DFT results

vdW-DF-cx run on TiIrCoCu in F-43m finished: magnetic moment per atom = 0.13 μB per atom
r2SCAN run on CrMnPt6 in No. 123, +2% (110) biaxial strain finished: magnetic moment per atom = 0.96 μB per atom
WC run on Co4N in Pm-3m, at 12 GPa finished: magnetic moment per atom = 1.21 μB per atom
SOGGA11 run on Ir4Ni5Pt in No. 38 finished: magnetic moment per atom = 0.00 μB per atom
HSE06 run on ScU3Cu8Si8 in No. 107 finished: magnetic moment per atom = 0.31 μB per atom
PBEsol+SOC run on hcp Ni, +1.5% uniaxial deformation along [0001] finished: magnetic moment per atom = 0.62 μB per atom [measured: unstrained Ni (Fm-3m): saturation moment per atom = 0.616 μB]
rMS-RPBEl run on FeH3 in No. 221 finished: magnetic moment per atom = 0.16 μB per atom
r2SCAN run on Nb3Co in No. 123, in the unit cell of Nb3Ru finished: magnetic moment per atom = 0.30 μB per atom
PBEsol run on MgNi8 in No. 139, ferromagnetic order finished: magnetic moment per atom = 0.40 μB per atom
r2SCAN run on LiTiSe2 in No. 166, in the unit cell of LiCrSe2 finished: magnetic moment per atom = 0.25 μB per atom
rMS-RPBEl run on Li3Dy in Fm-3m, on the lattice of Mg3Dy finished: magnetic moment per atom = 1.23 μB per atom
LDA run on MnTiVS4 in No. 8 finished: magnetic moment per atom = 0.33 μB per atom